First-principles data

CdSnAsSb [Cc] by optPBE-vdW => theoretical electronic band gap 0.00 eV
Ti₂MnIr₂PdIn₂ [P-4m2] by PET-OMat-S (machine-learned potential) => polycrystalline shear modulus in the Voigt-Reuss-Hill approximation 55.51 GPa, Young's modulus E in the Hill approximation 150.2 GPa, single-crystal elastic constant C11 257.0 GPa, single-crystal elastic constant C12 96.74 GPa, single-crystal elastic constant C13 155.5 GPa, single-crystal elastic constant C33 199.2 GPa
In₄Ga₃AlAs₈ [P-4m2], +3% uniaxial strain along [110], other dimensions held by HSE06 => mean nearest-neighbour (NN) spacing 2.544 Å, shortest In–X distance (X in the first shell) 2.640 Å, first-shell In bond distance (max.) 2.643 Å
aluminum telluride [Imm2] by PBEsol => hole effective mass mh* harmonically averaged over directions 0.638 m_0
quaternary Heusler CrFeCoGe [F-43m], +0.8% biaxial strain in the (001) plane by MACE-MPA-0 (machine-learned potential) => cell volume per atom 11.8 A^3/atom
HfCo₂Ga [P4₂/mmc] by PET-OMat-S (machine-learned potential) => polycrystalline shear modulus in the Voigt-Reuss-Hill approximation 67.02 GPa, Young's modulus E in the Hill approximation 174.9 GPa, highest phonon frequency at q = 0 for the cell used in the calculation 235.5 1/cm, energy relative to the Fm-3m ordering 110.5 meV atom⁻¹, ν_VRH 0.305, longitudinal sound velocity vl (polycrystalline) 4.673 km s⁻¹
Al₄Se₄BrClI₂ [P1], on the lattice of Al4Te4BrClI2 by r2SCAN+D3(BJ) (remark: doubtful) => hole effective mass mh* harmonically averaged over directions 1.062 m_0
Au₃Ag₄Zn₂In₃ [P3m1] by SevenNet-l3i5 (machine-learned potential) => formation energy 0.01 eV per atom
In2AsBi [I-42d] by r2SCAN => cell volume per atom 33.1 A^3/atom
Ag₂MnSeO₆ [R3], on the lattice of Ag2MnTeO6 by PBEsol => reflectance at 589 nm 33.88 %, index of refraction n for 589 nm light 2.985, optical extinction coefficient at a wavelength of 589 nm 1.476, index of refraction n for 193 nm light 1.933, optical extinction coefficient at a wavelength of 193 nm 0.992
SrMnHgGa₂ [P4/mmm] by r2SCAN => cell volume per atom 23.1 A^3/atom
C₅H₁₀N₂Te₂ [C2/c] by r2SCAN+D3(BJ) (remark: doubtful) => CBM effective mass 2.96 m_0
SrCuMnGe2 [I-4m2], +2% uniaxial strain along [001] by HSE06 => net magnetization 0.84 μB/atom
AlAs₂GaN₄ [I-4] by WC => N(E) within ~0.2 eV of EF 0.238 states/eV per atom
C6H16I2N2Pd [C2/c], at 4 GPa by rVV10 (remark: doubtful: the cell isn't fully relaxed) => theoretical lowest direct band-gap energy E_dir 1.505 eV
LuZnF5 [C2/c] by PBEsol => formation energy -3.24 eV per atom
CoPd₂ [Immm], +2.25% biaxial strain in the (001) plane by MS-B86bl => net magnetization 0.90 μB/atom
CaLaCuS₃ [Cmcm] by BEEF-vdW => cell volume per atom 23.0 A^3/atom
NaLi₂CrO₄ [I-42m], at 10 GPa by r2SCAN => length of lattice vector a 4.971 Å, unit-cell parameter c 6.236 Å, mass density 3.295 g/cm^3, mean nearest-neighbour (NN) spacing 1.826 Å, shortest Li–X distance (X in the first shell) 1.890 Å, first-shell Li bond distance (max.) 1.890 Å
Ir2HgGa [Pm-3m] by PET-OMAD-S (machine-learned potential) => cell volume per atom 15.2 A^3/atom
WMoRuCo₅ [C2], -2.4% uniaxial strain along [010] by HSE06 => theoretical electronic band gap 0.00 eV
carbon tetrabromide phase II, at 6 GPa by r2SCAN+D3(BJ) => cell volume per atom 22.6 A^3/atom [measured: CBr4 (C2/c) at ambient pressure: volume = 31.88 Å³/atom (diffraction)]
CaNbVO₆ [P-1], P-1 order with 67% unlike pairs by Hartree-Fock => median of the optical transition energies 17.86 eV
SnClI [Pnma] by GLLB-SC (remark: doubtful) => hole effective mass mh* harmonically averaged over directions 1.294 m_0
PbSn2ZnTe4 [P4mm] by PET-MAD-S 1.6 (machine-learned potential) => formation energy -0.28 eV per atom
Zr2Mo2CrC5 [R3m], +2% uniaxial strain along [0001] by HSE06 => theoretical electronic band gap 0.00 eV
B1 cadmium oxide, +0.75% uniaxial strain along [001] by PBEsol => E_strain 0.282 meV atom⁻¹, uniaxial normal stress (compression negative) 1.006 GPa
Ti₂MnPt₂CoAl₂ [P-4m2] by r2SCAN => net magnetization 0.25 μB/atom
V₂Re₂C₃ [C2/m] by r2SCAN => mass density 11.91 g/cm^3, mean nearest-neighbour (NN) spacing 2.077 Å, length of lattice vector a 9.747 Å, unit-cell edge length b 2.890 Å, unit-cell parameter c 5.112 Å, conventional-cell β 98.88 deg
tin dioxide [P2₁/c] by LDA (remark: doubtful) => hole effective mass mh* harmonically averaged over directions 3.410 m_0
LuCuSSe [C2/m] by PBEsol => length of lattice vector a 13.98 Å, unit-cell edge length b 3.843 Å, unit-cell parameter c 6.724 Å, mass density 7.131 g/cm^3, mean nearest-neighbour (NN) spacing 2.417 Å, conventional-cell β 115.7 deg
15R-zinc sulfide [R3m], -1.5% uniaxial strain along [0001] by PET-OMat-S (machine-learned potential) => E_strain 1.714 meV atom⁻¹, uniaxial normal stress (compression negative) -1.807 GPa